Computed values

When indium gallium aluminum phosphide (InGa2Al3P6) in P-4m2 is calculated with DFT (PBEsol), the elastic constant C13 is 62.14 GPa, the elastic constant C33 is 123.0 GPa, the elastic constant C44 is 57.31 GPa, the Poisson's ratio (Hill average) is 0.270, the Vickers hardness (empirical estimate) is 6.768 GPa and the longitudinal speed of sound in a polycrystal is 6.454 km/s.
We ran DFT (r2SCAN) on yttrium lutetium aluminum oxide (YLuAl2O6) in R-3 and found that its energy of formation is -3.4 eV/atom.
When lanthanum nickel antimonide (LaNiSb) in P63/mmc is calculated with PET-OMat-S (machine-learned potential), the lowest optical phonon at the zone centre (negative if imaginary) is 47.49 cm⁻¹.
We ran DFT (r2SCAN) on YPb2SbO6 in C2/m (+3% shear strain between [001] and [010]) and found that its energy relative to the unstrained cell is 2.701 meV/atom and its shear stress is 2.020 GPa.
When cesium lanthanum indium iodide (CsLaIn2I6) in R3 (+1.6% biaxial strain in the (0001) plane, other dimensions held) is calculated with LDA (VWN), the computed smallest direct gap is 2.181 eV.
We ran DFT (LDA) on TiTe2S in P21/m and found that its computed band gap is 0.0 eV.
When potassium thallium indium fluoride (KTl2InF4) in Pm is calculated with hybrid DFT (HSE06) (remark: doubtful: it includes the strain energy of another functional's geometry), the energy of mixing from KTl3F4 and KIn3F4 in the Pm structure is -9.258 meV/atom.
We ran PET-OMat-S (machine-learned potential) on MgHg2Se2Te in Imm2 and found that its energy of formation is -0.5 eV/atom.
We ran LDA (VWN) on copper germanide (Cu5Ge) in C2/m and found that its density of states within about 0.2 eV of the Fermi level is 0.310 states/eV per atom.
Measurements on unstrained NaLuS2 (R-3m) find a volume of 21.49 Å³/atom (293 K, diffraction). When NaLuS2 in R-3m (+3% biaxial strain in the (0001) plane) is calculated with AM05, the volume is 22 Å³/atom.
We ran hybrid DFT (HSE06) on Ti2Zn2Sn in Cmmm and found that its density of states within about 0.2 eV of the Fermi level is 0.516 states/eV per atom, its shear modulus (Hill average) is 63.94 GPa, its Young's modulus (Hill average) is 161.6 GPa, its Poisson's ratio (Hill average) is 0.264, its longitudinal speed of sound in a polycrystal is 5.373 km/s and its transverse speed of sound in a polycrystal is 3.043 km/s.
We ran SevenNet-l3i5 (machine-learned potential) on MgZn4Se2Te3 in R3m (+2% uniaxial strain along [1-100], other dimensions held) (remark: without LO-TO splitting) and found that its top optical phonon is 257 cm-1.
We ran DFT (r2SCAN) on Nb2Pt intermetallic in I4/mcm and found that its lattice constant a is 6.391 Å, its lattice constant c is 5.205 Å, its density is 11.90 g/cm³, its mean distance to the nearest neighbour is 2.702 Å, its shortest distance from Nb to its first shell of neighbours is 2.752 Å and its longest distance from Nb to its first shell of neighbours is 2.762 Å.
We ran mBEEF on Sc2HfN2 in Immm and found that its volume is 14 Å³/atom.
When kotulskite (PdTe) (+2.4% biaxial strain in the (10-10) plane) is calculated with DFT (r2SCAN), the density of states within about 0.2 eV of the Fermi level is 0.511 states/eV per atom, the mean Fermi velocity is 5.634 10⁵ m/s, the Drude plasma energy (mean over directions) is 5.566 eV, the resistivity times mean free path, ρλ (mean over directions) is 11.80 10⁻¹⁶ Ω m², the energy relative to the unstrained cell is 7.100 meV/atom and the mean in-plane stress, positive in tension is 2.158 GPa.
When V5Ga in P2/m is calculated with DFT (LDA), the density of states within about 0.4 eV of the Fermi level is 1.077 states/eV per atom.
We ran HISS+SOC on Ba3In2Zn intermetallic in P4/mmm and found that its computed band gap is 0.0 eV.
When Ag2Zn in I4/mmm (+2.4% biaxial strain in the (100) plane) is calculated with HSE12s, the density of states within about 0.2 eV of the Fermi level is 0.246 states/eV per atom, the mean Fermi velocity is 13.52 10⁵ m/s and the mean in-plane stress, positive in tension is 1.060 GPa.
When Zr8Pt2AgAu intermetallic in I4/mmm is calculated with DFT (PBEsol) (remark: without LO-TO splitting), the top optical phonon is 231 cm-1.
In the lab, unstrained Sr2CuO3 (single-chain cuprate, Immm) shows a band gap of 1.5 eV. When Sr2CuO3 in Immm (+2.4% biaxial strain in the (001) plane) is calculated with HSE12, the computed band gap is 0.0 eV.
We ran DFT (r2SCAN) on In3PAsSb in C2221 and found that its volume is 30 Å³/atom.
We ran r²SCAN+D3(BJ) on Bi2STeCl2 in P3m1 (+1% uniaxial strain along [0001]) (remark: without LO-TO splitting) and found that its top optical phonon is 250 cm-1.
We ran DFT (PBEsol) on InAlSn2 in P4/mmm and found that its energy of formation is 0.1 eV/atom.
We ran hybrid DFT (HSE06) on strontium calcium mercury germanide (Sr3CaHg2Ge2) in P-4m2 and found that its volume is 29 Å³/atom.
When BaHfN2 in I-42d is calculated with SevenNet-0+D3(BJ) (machine-learned potential) (remark: without LO-TO splitting), the top optical phonon is 784 cm-1.
When Na2V2Br5Cl in Amm2 is calculated with DFT (r2SCAN) (remark: not the ground state; doubtful: two programs disagree under PBEsol), the net moment is 0.6 μB/atom.
We ran DFT (PBEsol) on calcium tin antimonide (CaSn2Sb) in P4/mmm (remark: without LO-TO splitting) and found that its top optical phonon is 181 cm-1.
When In2AlNAs2 in P3m1 is calculated with DFT (LDA), the energy of formation is -0.1 eV/atom.
When Heusler ScAu2Al is calculated with DFT (PBEsol) (remark: doubtful: two programs disagree under PBEsol), the phonon-limited resistivity at 300 K is 38 μΩ cm.
We ran DFT (PBEsol) on strontium copper germanide (SrCuGe2) in R-3m and found that its elastic constant C13 is 38.54 GPa, its elastic constant C33 is 85.36 GPa, its elastic constant C44 is 41.76 GPa, its Drude plasma energy (mean over directions) is 4.763 eV, its Drude plasma energy (in the basal plane) is 5.062 eV and its Drude plasma energy (along c) is 4.099 eV.
We ran LDA+SOC on barium palladium selenide (Ba2PdSe) in R-3m and found that its computed smallest direct gap is 0.799 eV.
When LiCa2PO in P4/mmm is calculated with r²SCAN50, the computed band gap is 3.5 eV.